Simulation summary

1. BeAg2TiSe4 [I-42m], on the lattice of BeAg2TiS4: r²SCAN+D3(BJ) (remark: without LO-TO splitting) maximum zone-center phonon frequency (no LO-TO splitting) 562 cm^-1
2. TiTaNbIr [F-43m]: PBEsol wavenumber of the lowest-lying optical phonon at the Brillouin zone centre (negative if imaginary) 157.5 cm^-1
3. TiAl7 [Fm-3m]: r2SCAN resistivity ρ at 300 K 19.4 micro-ohm cm
4. CaCoPtO6 [P312]: HSE06 (remark: doubtful: the run may have ended in a false, metastable or unconverged electronic or spin state) ΔHf -1.01 eV atom⁻¹
5. HfAl3 [Pm-3m], P = 12 GPa: r²SCAN+SOC average DOS within approximately ±0.2 eV of the Fermi level 0.381 states/eV per atom
6. Zr2NbIr [Ama2], on the lattice of Ta2NbIr: AM05 average DOS within approximately ±0.2 eV of the Fermi level 0.843 states/eV per atom
7. CuBrCl [P2/m]: LDA (remark: doubtful) V/N 20.1 Å3/atom
8. Zn4SeTe3 [R-3m]: PBEsol+U average DOS within approximately ±0.2 eV of the Fermi level 0.432 states/eV per atom
9. InGa4PAs4 [R3m]: r2SCAN orientationally averaged effective hole mass (harmonic average) 0.150 m_e
10. Pb2ScNbO6 [P4/mmm]: PBEsol+U (remark: doubtful) orientationally averaged effective hole mass (harmonic average) 0.454 m_e
11. Ta2Nb3C2N3 [P-6m2]: r2SCAN resistivity ρ at 300 K 36.9 micro-ohm cm
12. Ba4Sr2ZrO8 [I4/mmm]: LDA one-third of the trace of the high-frequency dielectric tensor 3.901, polarization-averaged long-wavelength refractive index 1.975, optical anisotropy Δn (ne − no) 0.004
13. AlAgCu4 [F-43m]: r2SCAN average DOS within approximately ±0.2 eV of the Fermi level 0.413 states/eV per atom
14. Ti2PdAu3 [P4mm]: r2SCAN V/N 16.4 Å3/atom
15. ZrTi2Al4 [I4/mmm]: HSE06 incompressibility 119 GPa
16. LiBeAs [P6_3mc]: PBEsol orientationally averaged effective hole mass (harmonic average) 0.228 m_e, Hill shear modulus 63.63 GPa, VRH-averaged elastic modulus E 148.4 GPa, C11 166.0 GPa, C12 44.67 GPa
17. 3R-NbSe2, uniaxially strained by -1.5% along [11-20], zero transverse strain: rVV10 average DOS within approximately ±0.2 eV of the Fermi level 0.968 states/eV per atom, avg. Fermi velocity vF 2.290 10⁵ m/s, strain energy 2.206 meV atom⁻¹, uniaxial stress (tension positive) -2.123 GPa
18. VPt3 [Pm-3m]: rSCAN average DOS within approximately ±0.2 eV of the Fermi level 0.976 states/eV per atom, avg. Fermi velocity vF 3.092 10⁵ m/s, spin polarization near EF 65.79 %, largest on-site spin moment 1.871 Bohr magnetons; vs measured: VPt3 (phase not stated): ordered moment = 1 μB (for V, 1.7 K, atomically ordered)
19. Rh2Bi2SeS [P2_1]: PBEsol polycrystalline transverse sound velocity 2.467 km s⁻¹, θD from the mean sound velocity 302.4 K
20. Ni4AuIn3 [P4/mmm]: SevenNet-l3i5 (machine-learned potential) (remark: doubtful: it relaxed to a cell whose proportions differ from the given one's by over 8%) V/N 15.3 Å3/atom
21. PbHgSn2Se4 [C2/m]: LDA V/N 25.1 Å3/atom
22. delafossite ScCuO2 [R-3m], -3.6% uniaxial strain parallel to [0001]: PET-MAD-S 1.6 (machine-learned potential) V/N 12.6 Å3/atom; vs measured: unstrained ScCuO2 (R-3m): volume = 12.75 Å³/atom (diffraction)
23. HfTaAg [P4/nmm]: HSE06 calculated band-gap energy 0.00 eV
24. D019 MoRh3: r2SCAN average DOS within approximately ±0.2 eV of the Fermi level 0.791 states/eV per atom